Simulation summary

When MnAg₂Ge₂O₆ (#43) is calculated with PBE+U, the mean atomic volume is 15.8 Å^3/atom.

When NiIrGeSi (#31) is calculated with r²SCAN, the density of electronic states g(E) within roughly 0.2 eV on either side of the Fermi level is 0.163 states/eV per atom.

We ran PET-OMat-S (machine-learned potential) on chalcopyrite zinc silicon arsenide (#122) (-1% biaxial strain in the (001) plane) and found that its mean atomic volume is 22.0 Å^3/atom.

We ran DFT-LDA on Ti₂EuBaO₆ (#121) (remark: doubtful) and found that its density of electronic states g(E) within roughly 0.2 eV on either side of the Fermi level is 0.567 states/eV per atom and its degree of spin polarisation around EF is 67.99 %.

When Fe7CoMnNi5 (P4mm) is calculated with GGA-PBEsol (remark: doubtful), the ΔHf is -0.02 eV per atom.

When Al₂GaP₃ (#119) is calculated with DFT-LDA, the harmonic mean of the directional hole effective masses is 0.296 mₑ.

We ran GGA-PBE on Mg₂PBr (#156) (-3.6% biaxial strain in the (0001) plane) (remark: without LO-TO splitting) and found that its highest phonon wavenumber at q = 0 (without LO–TO splitting) is 345 cm-1.

We ran PET-MAD-S 1.6 (machine-learned potential) on NbZrCN (#160) (+2% uniaxial strain along [11-20]) and found that its ΔE vs. the undeformed cell is 4.821 meV/atom and its longitudinal stress in uniaxial tension (+) or compression (−) is 6.668 GPa.

We ran SevenNet-l3i5 (machine-learned potential) on ZrSc₂As₂S₂ (#47) (+3% biaxial strain in the (010) plane) and found that its ΔE vs. the undeformed cell is 21.05 meV/atom and its avg. in-plane stress (+ = tension) is 4.898 GPa.

We ran optB88-vdW on PdBrCl (#9) and found that its calculated bandgap energy is 0.60 eV.

We ran MACE-MPA-0 (machine-learned potential) on Ga₃In₄BN₈ (#6) and found that its ΔHf is -0.13 eV per atom.

When InBN2 (R32) (at 12 GPa) is calculated with r²SCAN+rVV10, the density of electronic states g(E) within roughly 0.4 eV on either side of the Fermi level is 0.102 states/eV per atom.

When Y2ScGaN4 (R3m) is calculated with GGA-PBEsol, the volumetric mass density is 5.895 g/cc, the mean NN distance is 2.286 Å, the unit-cell parameter a is 3.289 Å, the unit-cell edge length c is 31.44 Å and the average of the 6 shortest interatomic distances from the Ga site is 2.224 Å.

In the lab, ZnCl2 (P21/c) shows a volume of 25.10 Å³/atom (diffraction). We ran rev-vdW-DF2 on ZnCl2 (R-3m) and found that its mean atomic volume is 21.2 Å^3/atom.

We ran r²SCAN on a 2D form of Zn₂CuI₆ (on the lattice of CuNi2I6) (remark: doubtful: so small a gap may close between the k-points) and found that its calculated bandgap energy is 0.04 eV.

When Ag2PbSi (P63/mmc) is calculated with revPBE, the density of electronic states g(E) within roughly 0.2 eV on either side of the Fermi level is 0.332 states/eV per atom.

When AlScYN₃ (#156) (+1.2% uniaxial strain along [1-100]) is calculated with HSE, the calculated bandgap energy is 1.27 eV.

When SnGe2SiO8 (C2/m) (-0.5% biaxial strain in the (001) plane) is calculated with MACE-MPA-0 (machine-learned potential), the ΔE vs. the undeformed cell is 0.597 meV/atom and the avg. in-plane stress (+ = tension) is -1.939 GPa.

When TaSbO₅ (#107) is calculated with GGA-PBEsol, the electron effective mass is 0.98 mₑ.

When InAsS₂ (#187) is calculated with GGA-PBEsol, the mean atomic volume is 21.8 Å^3/atom.

We ran GGA-PBE on Sm2Pt6Ni2P (Amm2) and found that its mean atomic volume is 17.3 Å^3/atom.

We ran PET-OMAD-S (machine-learned potential) on VHf₇ (#187) (+1% biaxial strain in the (0001) plane) and found that its mean atomic volume is 20.9 Å^3/atom.

When PbTiO3 (I4/m) is measured, the volume is 14.65 Å³/atom (293 K, diffraction). We ran PET-MAD-S 1.6 (machine-learned potential) on pre-perovskite lead titanate and found that its mean atomic volume is 14.7 Å^3/atom.

When ordered Nb₀.₇₅Ta₀.₂₅O₂ (#21) (+2% biaxial strain in the (100) plane) is calculated with r²SCAN, the mean atomic volume is 12.3 Å^3/atom.

We ran PET-OMat-S (machine-learned potential) on ordered Ga₂S₁.₅Te₁.₅ (#71) and found that its mean atomic volume is 22.8 Å^3/atom.

We ran MACE-MPA-0 (machine-learned potential) on GdSm (#194) and found that its bulk modulus B is 40 GPa.

We ran GGA-PBE on TiAlSnLaO₆ (#216) (+2% uniaxial strain along [111], other dimensions held) and found that its electron effective mass is 1.55 mₑ.

In the lab, unstrained SiO2 (P42/mnm) shows a highest zone-centre phonon of 966.2 cm⁻¹ (Raman). When beta-cristobalite silica (#227) (-1% biaxial strain in the (111) plane) is calculated with Tersoff (force field) (remark: without LO-TO splitting), the highest phonon wavenumber at q = 0 (without LO–TO splitting) is 1259 cm-1.

Experimentally, CsPbI3 (Pnma) has a formation enthalpy of -538.9 kJ/mol (solution calorimetry in DMSO). We ran GGA-PBEsol on α-CsPbI3 (Pm-3m) and found that its ΔHf is -1.17 eV per atom.

We ran PBE+U on CdZnV2O7 (Ima2) and found that its maximum atom-resolved spin moment is 0.000 μ_B.

We ran MACE-MPA-0 (machine-learned potential) on a 2D form of CdSiSeTe₂ (+0.5% uniaxial strain in its plane, at right angles to a shortest lattice vector) and found that its ΔE vs. the undeformed cell is -3.195 meV/atom and its uniaxial stress (tension positive) is -1.798 N/m.

When ordered In₀.₅Al₀.₅Sb (#160) (+1.5% biaxial strain in the (0001) plane) is calculated with GGA-PBE, the harmonic mean of the directional hole effective masses is 0.068 mₑ.